Calculated properties

| compound | symmetry | system | functional | cell volume per atom [Å3/atom] | expt. |
|---|---|---|---|---|---|
| MgNi₅Sn | P4/mmm | - | HSEsol | 12.9 | - |
| CsUF₆ | R3̄ | - | LDA+U | 17.1 | volume = 19.58 Å³/atom (diffraction) |
| CrRu6Sn | P4/mmm | - | MS1 | 14.0 | - |
| Ba2TiSnO6 | P4/mmm | +0.75% uniaxial strain along [001] | DFT-r2SCAN | 13.5 | - |
| Co₂C | P3̄1m | - | DFT-PBEsol | 8.8 | Co2C (Pnnm): volume = 9.38 Å³/atom (diffraction) |
| BaV₃O₈ | C2/m | under biaxial strain of -1% in the (001) plane | PET-OMat-S (machine-learned potential) | 15.8 | - |
| Sn2GeSi5 | Amm2 | - | PET-MAD-S 1.6 (machine-learned potential) | 23.9 | - |
| CoB | I41/amd | +1% biaxial strain in the (001) plane | DFT-PBEsol | 7.7 | unstrained CoB (Pnma): volume = 7.86 Å³/atom (diffraction) |